Computed values

Compound	Space group	System	Method	Remark	Result	experimental value
BN (boron nitride)	F-43m	at 4 GPa	PBEsol	without LO-TO splitting	highest Γ-point phonon frequency 1062 1/cm	BN (zinc blende (cubic), F-43m) at ambient pressure: highest zone-centre phonon 1056 cm⁻¹ (Raman scattering)
zinc-blende ZnSe	-	-	AM05	-	calculated electronic band gap 1.39 eV	band gap 2.6 eV (0 K)
TiV2B6	R-3m	-	LAK	-	density of states N(E) averaged over approximately EF ± 0.4 eV 0.322 states/eV per atom	-
Li	Im-3m	-	PET-OMAD-S (machine-learned potential)	-	modulus of rigidity (Hill average) 3.24 GPa; polycrystalline Young's modulus (Hill) 9.00 GPa; elastic constant C11 13.54 GPa; elastic constant C12 13.12 GPa; elastic constant C44 9.83 GPa; Poisson's ratio (Voigt–Reuss–Hill average) 0.387	shear modulus 4.3 GPa (bcc), Young's modulus 11.47 GPa, C11 13.5 GPa (bcc, 298 K), C12 11.3 GPa (single crystal, 298 K), C44 8.78 GPa (bcc, single crystal, 298 K), Poisson's ratio 0.362 (bcc, 298 K, annealed)
Al2PN	P-4m2	-	PET-OMAD-S (machine-learned potential)	-	formation energy -0.76 eV/atom	-
In4As3Sb	I-42m	-	PBEsol	-	elastic constant C44 32.73 GPa; Poisson's ratio (Voigt–Reuss–Hill average) 0.295; Vickers hardness predicted by an empirical model 3.718 GPa; longitudinal wave speed cL in a polycrystal 3.883 km/s; transverse acoustic velocity vT in polycrystalline form 2.093 km/s; θD from the mean sound velocity 224.5 K	-
ZnS (zinc monosulfide)	P63/mmc	-	HSE06	-	calculated direct gap Eg,dir 3.149 eV	ZnS (cubic, F-43m): band gap 3.68 eV (298 K)
Y2InN3	P-3m1	-	optB88-vdW	-	me* 0.42 mₑ	-
MgGeN2	I-42d	-	PBEsol	-	n∞ (orientational average) 2.258; double refraction (ne − no) 0.091	-
HgZnP	F-43m	-	PBEsol	-	wavenumber of the lowest-lying optical phonon at the Brillouin zone centre (negative if imaginary) 77.19 1/cm	-
zinc-blende silver monoiodide	-	-	PBE	-	average volume per atom 36.6 Å³ per atom	volume 34.31 Å³/atom (diffraction)
WSeTe	R3m	-	HSE06@PBE	-	calculated electronic band gap 1.12 eV	-
wurtzite gallium mononitride	-	-0.75% biaxial strain in the (0001) plane	PET-OMAD-S (machine-learned potential)	-	average volume per atom 11.3 Å³ per atom	unstrained GaN (P63mc): volume 11.52 Å³/atom (diffraction)
YLi5	P6/mmm	-	PBEsol	-	density 1.593 g/cc; mean nearest-neighbor separation 2.881 Å; unit-cell edge length a 5.757 Å; cell length c 4.488 Å; mean first-shell distance ⟨R⟩ for the Li site 2.821 Å	-
hexagonal close-packed rhenium	-	at 8 GPa	PET-OMAD-S (machine-learned potential)	-	elastic constant C44 145.9 GPa; Poisson's ratio (Voigt–Reuss–Hill average) 0.322; longitudinal wave speed cL in a polycrystal 5.071 km/s; transverse acoustic velocity vT in polycrystalline form 2.598 km/s; θD from the mean sound velocity 357.6 K	Re (P63/mmc) at ambient pressure: Debye temperature 416 K (calorimetric); Re (hcp, P63/mmc) at ambient pressure: C44 161 GPa, Poisson's ratio 0.29 (298 K), longitudinal speed of sound 5360 m/s (293 K), transverse speed of sound 2930 m/s
LaIrSi3	I4mm	-	r²SCAN	-	ρ × λ parallel to the c axis 18.18 10⁻¹⁶ Ω m²	-
Hf2TiTaN4	I-4m2	-	PET-MAD-S 1.6 (machine-learned potential)	-	average volume per atom 10.9 Å³ per atom	-
cubic zirconium trialuminide	-	-	PBEsol	-	density 4.238 g/cc; mean nearest-neighbor separation 2.878 Å; unit-cell edge length a 4.071 Å; avg. NN distance at the Zr site (12 neighbors) 2.878 Å	a = 4.05 Å (L12 (α′, metastable)); ZrAl3 (I4/mmm): density 4.098 g/cm³ (X-ray density)
AlBPSb	P3m1	on the lattice of GaBPSb	HSEsol	-	calculated electronic band gap 1.26 eV	-
alpha-Ti	P63/mmc	-	GFN1-xTB (tight binding)	without LO-TO splitting	highest Γ-point phonon frequency 303 1/cm	-
AlNi	R-3m	-	PBE	-	density of states N(E) averaged over approximately EF ± 0.2 eV 0.405 states/eV per atom; average electron speed at the Fermi level 6.290 10⁵ m/s	-
Pd2CuAu	P3m1	on the lattice of Pd2CuIn	optB88-vdW	-	average electron speed at the Fermi level 3.456 10⁵ m/s	-
Cd2SSe	P-4m2	-1% uniaxial strain along [001]	PBEsol	-	me* 0.08 mₑ	-
3C-metallic silver	-	+1.5% biaxial strain in the (001) plane	SCC-DFTB (tight binding)	doubtful: the k-mesh, or the interpolation on it, may be too coarse	average volume per atom 19.2 Å³ per atom	unstrained Ag (Fm-3m): volume 16.87 Å³/atom (diffraction)